First-principles data

Sr4In3Al (space group No. 25)
functional: GGA-PBEsol
volume: 33.0 Å³ per atom

GaB4As3PSb (space group No. 1), at a pressure of 3 GPa
functional: GGA-PBEsol
volume: 15.1 Å³ per atom

YMgAsO (space group No. 129)
functional: r²SCAN
bulk modulus: 76 GPa

Lu2TeS (space group No. 160)
functional: GGA-PBEsol
bulk modulus: 90 GPa

Ga4Al3NP6 (space group No. 160)
functional: GGA-PBEsol
theoretical band gap: 0.44 eV

Sn3HfS3Se5 (space group No. 156)
functional: LDA
remark: doubtful: it includes the strain energy of another functional's geometry
formation energy: -0.66 eV per atom

BeCd2SeTe2 (space group Imm2)
functional: r²SCAN
mean electron effective mass: 0.14 electron masses

Zr2TiS4Se2 (space group No. 156)
functional: r²SCAN+D3(BJ)
remark: doubtful: the gap is so narrow that the bands may be inverted
hole mass (harmonic mean over directions): 0.324 m_e

SrBi2S4 (space group No. 166)
functional: B1WC
theoretical band gap: 1.86 eV

VFeCo6 (space group P-6m2)
functional: WC
remark: doubtful: it includes the strain energy of another functional's geometry
formation energy: -0.06 eV per atom

ZrSe2O6 (space group No. 164)
functional: r²SCAN+D3(BJ)
formation energy: -1.80 eV per atom
measured: ZrSe2O6 (phase not stated): formation enthalpy = -1609.5 kJ/mol (298.15 K, HF solution calorimetry)

CeV2 (space group No. 191), lattice fixed to that of LuV2
functional: GGA-PBEsol
remark: doubtful: the cells may be in different spin or electronic states, so their differences needn't come from the stated change
elastic constant C11: 77.08 GPa
elastic constant C12: 147.1 GPa
elastic constant C13: 149.2 GPa
elastic constant C33: 4.67 GPa
elastic constant C44: -58.91 GPa

La2Cu2O5 (space group No. 55), under biaxial strain of -1.2% in the (001) plane
functional: HSE
volume: 12.2 Å³ per atom
measured: unstrained La2Cu2O5 (Pbam): volume = 12.44 Å³/atom (10 K, diffraction)

Cd4S2SeTe (space group P3m1), -3% uniaxial strain along [0001]
functional: AM05
energy relative to the unstrained cell: 4.527 meV/atom
uniaxial stress, positive in tension: -1.657 GPa

Sc5HfMn4 (space group No. 123)
functional: r²SCAN+rVV10
formation energy: -0.04 eV per atom

Rb3AsS4 (space group I-43m)
functional: MN12-SX
mean electron effective mass: 0.41 electron masses

MoWN4 (space group No. 187), under biaxial strain of +2% in the (11-20) plane
functional: GGA-PBEsol
hole mass (harmonic mean over directions): 0.425 m_e
energy relative to the unstrained cell: 19.42 meV/atom
mean in-plane stress, positive in tension: 16.46 GPa

PbSn2Mg2Te5 (space group No. 107), +3% strain along the [110] axis, no transverse cell relaxation
functional: GGA-PBEsol
energy relative to the unstrained cell: 8.590 meV/atom
uniaxial stress, positive in tension: 2.901 GPa

Cd2BeS2Se (space group Imm2)
functional: r²SCAN
density: 4.684 g/cm³
mean distance to the nearest neighbour: 2.280 Å
lattice constant a: 3.946 Å
lattice constant b: 11.77 Å
lattice constant c: 5.754 Å
mean distance from the Be site to its 4 nearest neighbours: 2.209 Å

K2Li2TiSe4 (space group No. 21)
functional: GGA-PBEsol
formation energy: -1.24 eV per atom

AlBrI2 (space group No. 2), at a pressure of 4 GPa
functional: HSE06+D3
theoretical band gap: 3.43 eV

CuNbO3 (space group No. 12)
functional: GGA-PBEsol
theoretical band gap: 1.11 eV
measured: band gap = 2.0 eV

K2SCl4Br2 (space group No. 139)
functional: DD-RSH-CAM
theoretical band gap: 3.33 eV

FeZrF6 (space group No. 225)
functional: GGA-PBEsol
density of states within about 0.4 eV of the Fermi level: 0.500 states/eV per atom
spin polarisation near the Fermi level: -100 %
largest spin moment on one atom: 3.445 μB